Calculated properties

Calculations on NbMo3S8 (space group P-6m2) with GFN1-xTB (tight binding) (remark: doubtful: it relaxed to a cell whose proportions differ from the given one's by over 8%) yield a volume of 17.4 Å³ per atom.
With PET-OMAD-S (machine-learned potential), we obtain for MgGeN2 (space group R3m) (-1% biaxial strain in the (0001) plane) (remark: without LO-TO splitting) a highest zone-center phonon of 820 cm⁻¹.
With LDA, we obtain for 2H-tungsten(IV) selenide (at 2 GPa) a lowest optical phonon at the zone centre (negative if imaginary) of 32.92 cm⁻¹.
Calculations on NiPtPdRu (space group Pmmm) (on the lattice of RuCoPtNi) with vdW-DF-cx yield a magnetic moment of 0.00 μB per atom.
Calculations on Li3Na3As2 (space group P3m1) with PET-MAD-S 1.6 (machine-learned potential) yield a lowest optical phonon at the zone centre (negative if imaginary) of 52.36 cm⁻¹.
As measured, KCl (rock salt, Fm-3m) at ambient pressure has a band gap of 8.7 eV (mostly low-temperature values). With HSE06@PBE, we obtain for rock-salt muriate of potash (space group Fm-3m) (at 3 GPa) a calculated band gap of 6.91 eV.
With SevenNet-l3i5 (machine-learned potential), we obtain for C15 Pd2Ca (space group Fd-3m) (at 6 GPa) (remark: without LO-TO splitting) a highest zone-center phonon of 264 cm⁻¹.
Calculations on ZnMgO2 (space group P-4m2) with PBE yield a lowest optical phonon at the zone centre (negative if imaginary) of 181.4 cm⁻¹.
With PET-MAD-S 1.6 (machine-learned potential), we obtain for SnPb (space group F222) (-1% biaxial strain in the (100) plane) a volume of 29.8 Å³ per atom.
Measurements on SnS2 (P-3m1) find a highest zone-centre phonon of 339 cm⁻¹ (single crystal, room-temperature far-infrared reflectivity). Calculations on 2H-stannic sulfide with revPBE+D3(BJ) (remark: without LO-TO splitting) yield a highest zone-center phonon of 338 cm⁻¹.
Calculations on ZrHfN2 (space group P-6m2) with PET-OMat-S (machine-learned potential) yield an elastic constant C44 of 113.6 GPa, a Poisson's ratio (Hill average) of 0.253, a longitudinal speed of sound in a polycrystal of 6.406 km/s, a transverse speed of sound in a polycrystal of 3.687 km/s and an elastic Debye temperature of 533.3 K.
Experimentally, unstrained BP (F-43m) has a band gap of 2.1 eV (indirect). Calculations on zinc-blende boron monophosphide (space group F-43m) (-3% uniaxial strain along [111]) with LDA yield a calculated band gap of 0.84 eV.